compound, space group, case, theory, remark, computed band-gap energy [eV], lab value
orthorhombic scandium orthotantalate, Cmmm, (001) plane strained biaxially by -3.6%, DFT-PBEsol, -, 2.56, -
rhombohedral ordered Mg0.5Hg0.5S, R3m, same cell size and shape as MgCdS2, DFT-HSE06, -, 1.71, -
cubic cobalt sulfoantimonide, P213, (001) plane strained biaxially by -0.8%, PBE0, -, 1.98, "unstrained CoSbS (Pbca): band gap 0.69 eV (polycrystal, Arrhenius slope of the intrinsic resistivity above 700 K)"
monoclinic ordered GaP0.5Sb0.25As0.25, Cm, (001) plane strained biaxially by +2.4%, PBE0@PBE, -, 1.41, -
tetragonal calcium dihydride, P42/mnm, -, DFT-PBE, -, 2.68, -
trigonal TiPtSSe3, P3m1, same cell size and shape as SnPtSSe3, r²SCAN+D3(BJ), doubtful: the gap is so narrow that the bands may be crossed or inverted, 0.08, -
ordered W0.5Mo0.5S1.75Se0.25, -, "freestanding sheet, in-plane strain: +1%, biaxial", DFT-HSE06, -, 2.02, -
rutile FeF2, P42/mnm, -, DFT-HSE06, -, 3.76, -